Q: What does HISS give for TaS2 (tantalum disulphide) in No. 136?
A: The cell volume per atom is 20 Å³/atom.
Experimentally, TaS2 (Fmm2) has a volume of 35.06 Å³/atom (diffraction).

Q: What does rVV10 give for TiCr2TeS5 in No. 8?
A: The cell volume per atom is 20 Å³/atom.

Q: What does PET-OMat-S (machine-learned potential) give for Cr2HfVN4 in No. 160?
A: The cell volume per atom is 10 Å³/atom.

Task: estimate the GGA-PBEsol result for B27-titanium monoboride.
Answer: cell volume per atom 10 Å³/atom
When TiB (Pnma) is measured, the volume is 10.67 Å³/atom (diffraction).

Q: What does GGA-PBEsol give for Bi2Si2O7 in C2/m?
A: The cell volume per atom is 14 Å³/atom.

Q: What does GGA-PBEsol give for Ba2Au2Sn in No. 71?
A: The cell volume per atom is 29 Å³/atom.

Task: estimate the GGA-PBEsol result for V3Rh2 in No. 139.
Answer: cell volume per atom 13 Å³/atom

Task: estimate the LDA result for InBiSb in P63/mmc.
Answer: cell volume per atom 28 Å³/atom

Q: What does PET-MAD-S 1.6 (machine-learned potential) give for InGa4AlAs5N in No. 143?
A: The cell volume per atom is 21 Å³/atom.

Task: estimate the r2SCAN+D3(BJ) result for Hf3TiS3Se5 in No. 6.
Answer: cell volume per atom 23 Å³/atom

Task: estimate the r²SCAN result for WAgCu in No. 107.
Answer: cell volume per atom 15 Å³/atom

Q: What does MACE-MPA-0 (machine-learned potential) give for Fe9Ge in C2/m?
A: The cell volume per atom is 12 Å³/atom.

Q: What does PET-OMAD-S (machine-learned potential) give for Ta3Ir2PdGaIn2 in No. 38?
A: The cell volume per atom is 16 Å³/atom.

Task: estimate the GGA-PBEsol result for Pb4SSeTe2 in No. 8.
Answer: cell volume per atom 30 Å³/atom

Task: estimate the r²SCAN result for YNiP2 in No. 119.
Answer: cell volume per atom 17 Å³/atom

Task: estimate the PET-OMAD-S (machine-learned potential) result for La2AsTe in No. 166.
Answer: cell volume per atom 31 Å³/atom

Task: estimate the PET-MAD-S 1.6 (machine-learned potential) result for PtAg3 in No. 221.
Answer: cell volume per atom 17 Å³/atom

Task: estimate the MACE-MPA-0 (machine-learned potential) result for NiRu7 in P-6m2.
Answer: cell volume per atom 14 Å³/atom

Q: What does LDA give for Zr3Ti3CoSeS in No. 174?
A: The cell volume per atom is 16 Å³/atom.

Task: estimate the GGA-PBEsol result for TmH3 (thulium(III) hydride) in No. 194.
Answer: cell volume per atom 9 Å³/atom

Task: estimate the OFR2 result for Cu3NiAl6 in No. 38.
Answer: cell volume per atom 13 Å³/atom

Task: estimate the PET-OMAD-S (machine-learned potential) result for Y5AuTe4 in I4/m.
Answer: cell volume per atom 27 Å³/atom

Task: estimate the GGA-PBEsol result for HfSn2GeO8 in No. 71.
Answer: cell volume per atom 12 Å³/atom

Task: estimate the r²SCAN result for CaPdAgSi2 in No. 119.
Answer: cell volume per atom 18 Å³/atom